{"formula": "WReO6", "sg": "P4/mmm, tetragonal", "xc": "GGA-PBE", "calculated bandgap energy [eV]": 0.00}
{"formula": "ZrGe3O8", "sg": "C2/m, monoclinic", "case": "at 6 GPa", "xc": "DFT-LDA", "calculated bandgap energy [eV]": 2.34}
{"formula": "Ni3Fe", "sg": "R-3m, rhombohedral", "case": "+3% biaxial strain in the (0001) plane", "xc": "GGA-PBE", "calculated bandgap energy [eV]": 0.00}
{"formula": "ordered CsCuCl1.5I1.5", "sg": "Cm, monoclinic", "xc": "AM05+U", "calculated bandgap energy [eV]": 0.00}
{"formula": "W2NbCrN4", "sg": "P3m1, trigonal", "case": "+1% biaxial strain in the (0001) plane", "xc": "r2SCAN+SOC", "calculated bandgap energy [eV]": 0.00}
{"formula": "WTiSe4", "sg": "P-6m2", "xc": "DFT-LDA", "calculated bandgap energy [eV]": 0.00}
{"formula": "ordered GaTe0.5Se0.5", "sg": "P-6m2, hexagonal", "case": "at 4 GPa", "experimental value": "GaTe0.5Se0.5 (alloy, monoclinic, C2/m): band gap = 1.8 eV (nanostructure, photoluminescence)", "xc": "HSE06 hybrid DFT", "calculated bandgap energy [eV]": 0.83}
{"formula": "calcite-type NiCO3", "xc": "DFT-LDA", "calculated bandgap energy [eV]": 1.09}